Simulation summary

With BKS (force field), we obtain for fluorite-type SiO₂ a ΔE vs. anatase of 896.8 meV/atom.
With PBE+D3, we obtain for GaAlNP [P3m1] (under 3 GPa) a volume of 15.5 Å3/atom.
Calculations on Sb₄Se₃SI₄ [Pm] (under uniaxial strain of +2% in the [100] direction) with PBE+D3(BJ) yield an electron effective mass m* of 0.31 m_0.
Calculations on Zr2TiSiO8 [I-4m2] (-2% biaxial strain in the (001) plane) with DFT (PBE) yield an out-of-plane strain normal to (001) of 1.485 %.
With PET-MAD-S 1.6 (machine-learned potential), we obtain for CsK₃Se₆ (cesium potassium selenide) [Cm] (remark: without LO-TO splitting) a top zone-centre optical mode of 258 cm⁻¹.
Calculations on WSSe [P3̄m1] (under uniaxial strain of -1% in the [112̄0] direction) with DFT-LDA yield a calculated lowest direct bandgap of 1.750 eV. As measured, WSSe (alloy, P63/mmc) has an optical gap of 1.77 eV (1 layer, micro-photoluminescence peak).
Calculations on YInN2 [P-3m1] with r2SCAN meta-GGA yield a formation energy of -0.98 eV atom⁻¹.
With DFT (PBE), we obtain for AlB₂ (aluminum boride) [P6/mmm] (biaxially strained by -1.5% in the (0001) plane) (remark: without LO-TO splitting) a top zone-centre optical mode of 1037 cm⁻¹. As measured, unstrained AlB2 (hexagonal AlB2-type, P6/mmm) has a highest zone-centre phonon of 980 cm⁻¹ (Raman scattering).
With PET-OMat-S (machine-learned potential), we obtain for Mg₂HgTe₃ (magnesium mercury telluride) [Imm2] (remark: without LO-TO splitting) a top zone-centre optical mode of 242 cm⁻¹.
With GW (G0W0 from LDA), we obtain for CdI2-type SnSe₂ a calculated lowest direct bandgap of 1.255 eV. Measurements on it find a smallest direct gap of 1.97 eV (CdI2 type, single crystal, 77 K, allowed direct transitions, optical absorption edge).
With DFT (PBE), we obtain for zinc-blende CdSe [F-43m] a calculated lowest direct bandgap of 0.596 eV. In experiments on it, the band gap is 1.7 eV (zincblende, 300 K).
Calculations on NaLaTi₂S₆ (sodium lanthanum titanium sulfide) [P4/mmm] with DFT (PBEsol) yield a calculated bandgap energy of 0.00 eV.
With DFT (PBEsol), we obtain for Sc₂GeHfO₆ [R3̄] (under 3 GPa) an electron effective mass m* of 1.22 m_0.
With DFT (PBE), we obtain for In2GeSiO7 [Cm] (+3.6% biaxial strain in the (001) plane, other dimensions held) an electron effective mass m* of 0.25 m_0.
Calculations on In3GaAlP5 [R3m] with r2SCAN meta-GGA yield a lattice constant a of 4.047 Å, a cell parameter along the c axis of 49.73 Å, a ρ of 4.210 g/cc and an average distance from each atom to its closest neighbor of 2.436 Å.
Calculations on B2 LuIr [Pm3̄m] with MS2 yield a volume of 18.1 Å3/atom. As measured, it has a volume of 18.46 Å³/atom (diffraction).
Calculations on beta-Li2TiO3 [C2/c] with DFT (PBE) yield a volume of 9.0 Å3/atom. In experiments on it, the volume is 8.86 Å³/atom (diffraction).
Calculations on defect chalcopyrite CdIn₂Te₄ [I4̄] (lattice fixed to that of CdGa₂Te₄) with DFT (PBE) yield a lowest zone-center optical phonon frequency (negative if imaginary) of 44.30 cm⁻¹.
Calculations on wurtzite ZnO (under uniaxial strain of +1.5% in the [112̄0] direction) with DFT (PBEsol) yield a strain-induced change in total energy of 0.910 meV/atom and a uniaxial stress (tension positive) of 1.712 GPa.
Calculations on RuTiCN [P6₃mc] (under 6 GPa) with vdW-DF-cx yield a calculated bandgap energy of 0.00 eV.
With DFT (PBEsol), we obtain for zincblende SnC a Voigt–Reuss–Hill shear modulus of 87.67 GPa, a polycrystalline Young's modulus (Hill) of 216.0 GPa, a C11 of 209.3 GPa, a C12 of 96.79 GPa and a C44 of 118.0 GPa.
With SevenNet-l3i5 (machine-learned potential), we obtain for LaZnSbS [P4/nmm] (remark: doubtful: it relaxed to a cell whose proportions differ from the given one's by over 8%; without LO-TO splitting) a top zone-centre optical mode of 269 cm⁻¹.
With DFT-LDA, we obtain for Hf₃Zr₃C₂N₂ [Pm] a lattice constant a of 5.617 Å, a cell parameter along the b axis of 3.233 Å, a cell parameter along the c axis of 7.991 Å, a ρ of 10.17 g/cc, an average distance from each atom to its closest neighbor of 2.230 Å and a ∠(a, c) of the conventional cell of 104.2 deg.
With DFT (PBE), we obtain for α-NiS [P63/mmc] (-1.5% uniaxial strain along [1-100]) a calculated bandgap energy of 0.00 eV. As measured, unstrained NiS (hexagonal NiAs-type, low-temperature phase, P63/mmc) has a band gap of 0.15 eV (single crystal, optical reflectivity).
With SevenNet-l3i5 (machine-learned potential), we obtain for TiWO₅ (titanium tungsten oxide) [Pmn2₁] a volume of 13.6 Å3/atom.
With SevenNet-l3i5+D3(BJ) (machine-learned potential), we obtain for RbLiClBr [R3m] a lowest zone-center optical phonon frequency (negative if imaginary) of 72.23 cm⁻¹.
With DFT (PBEsol), we obtain for Pb2SnHfS6 [Amm2] (on the lattice of Pb2SnTiS6) (remark: doubtful) a mh* (harmonic average over directions) of 1.622 m_0.
With DFT (PBEsol), we obtain for TlAsGe₂N₄ [I4̄] a DOS near EF (about ±0.2 eV) of 0.691 states/eV per atom.
With PBEsol0, we obtain for AgCuIn₂Se₂S₂ [P4̄] (under biaxial strain of +1.6% in the (100) plane, other dimensions fixed) a calculated lowest direct bandgap of 1.524 eV.
With DFT (PBE), we obtain for InAl₂As₃ (indium aluminum arsenide) [P3m1] a B0 of 59 GPa.
Calculations on SnPtS₄ (tin platinum sulfide) [P2/m] (under 1 GPa) with PBE+D3(BJ) yield a lowest zone-center optical phonon frequency (negative if imaginary) of 101.9 cm⁻¹.
Calculations on CdZnW₂O₈ (cadmium zinc tungsten oxide) [P2] (biaxially strained by +1.5% in the (010) plane) with DFT (PBEsol) yield a lattice constant a of 4.911 Å, a cell parameter along the b axis of 5.741 Å, a cell parameter along the c axis of 5.079 Å, a ρ of 7.811 g/cc, an average distance from each atom to its closest neighbor of 1.901 Å and a shortest Zn–neighbor distance in the first coordination shell of 2.070 Å.